DFT results

With LDA, we obtain for Al1 In1 Se2 Te1 in Cm, No. 8 (+1.5% [100] uniaxial strain, lateral dimensions fixed) a N(E) within ~0.2 eV of E_F of 0.121 states/eV per atom. With PBEsol, we obtain for Ge1 O8 Si1 Zn4 in I4̄, No. 82 a lattice constant a of 7.075 Å, a c of 6.534 Å, a calculated density of 4.977 g/cm3, an average nearest-neighbor distance of 1.776 Å, a min. O–1NN distance of 1.650 Å and a longest O–neighbour distance in the first coordination sphere of 1.956 Å. Calculations on LiNbO3-type lithium tantalate (+1.5% [112̄0] uniaxial strain, lateral dimensions fixed) with r²SCAN yield a calculated energy band gap of 4.29 eV. When unstrained LiTaO3 (R3c) is measured, the band gap is 4.5 eV (UV absorption edge). With PBEsol, we obtain for sodium selenite in P321, No. 150 (under biaxial strain of +2.25% in the (0001) plane) a hole conductivity effective mass (directional harmonic mean) of 6.364 m₀, a strain energy per atom of 4.060 meV per atom and an average in-plane normal stress (+ tensile, − compressive) of 2.152 GPa. Calculations on HfTaGe2 in P4/mmm with MACE-MPA-0 (machine-learned potential) (remark: without LO-TO splitting) yield a maximum zone-center phonon frequency (no LO-TO splitting) of 203 cm^-1. With PBE0@PBE, we obtain for Bi2 Se3 Te3 Y2 in Cm, No. 8 (under biaxial strain of -4.5% in the (100) plane, other dimensions fixed) a calculated smallest direct gap of 1.905 eV. Calculations on a 2D slab of Bi1 Cl1 Hf1 with PBE yield a N(E) within ~0.2 eV of E_F of 0.594 states/eV per atom. Calculations on Th2P2SeS in P21/m with MACE-MPA-0 (machine-learned potential) yield a mean atomic volume of 22.1 Å³ per atom. With PBEsol, we obtain for Ru1 S4 Ti1 in Cmmm, No. 65 (under an applied pressure of 7.5 GPa) a lattice constant a of 7.688 Å, a unit-cell edge length b of 7.736 Å, a c of 3.422 Å, a calculated density of 4.523 g/cm3, an average nearest-neighbor distance of 2.289 Å and a min. Ru–1NN distance of 2.274 Å. Calculations on Al1 In2 N6 Sc3 in Cm, No. 8 with SevenNet-l3i5+D3(BJ) (machine-learned potential) yield a bulk modulus K of 201 GPa. Calculations on a sheet of PTeAsSe2 with rev-vdW-DF2 (remark: doubtful: the gap is so narrow that the bands may be crossed or inverted) yield a calculated smallest direct gap of 0.296 eV. Calculations on Al6 Ta1 Ti1 in Cmmm, No. 65 (under biaxial strain of -3% in the (001) plane) with PBEsol yield a longest Ti–neighbour distance in the first coordination sphere of 2.801 Å and an out-of-plane strain normal to (001) of 0.826 %. With PBEsol, we obtain for rutile (titanium dioxide) (under an applied pressure of 3 GPa) (remark: doubtful) an effective mass of electrons of 0.81 m₀. When TiO2 (anatase, I41/amd) at ambient pressure is measured, the electron mass is 1 m_e (smallest effective mass, slightly oxygen-deficient). With MACE-MPA-0 (machine-learned potential), we obtain for gold dioxide in Fd3̄m, No. 227 a G_H of 31.13 GPa, a Young's modulus (Voigt–Reuss–Hill average) of 84.51 GPa, a C11 of 122.7 GPa, a C12 of 86.93 GPa and a C44 of 45.07 GPa. Calculations on In3 N4 Zr1 in Pm3̄m, No. 221 with r²SCAN yield a formation energy per atom of -0.28 eV per atom. With SevenNet-l3i5 (machine-learned potential), we obtain for CdAg2Ge in Fm-3m a lowest zone-center optical phonon frequency (negative if imaginary) of 74.90 cm^-1.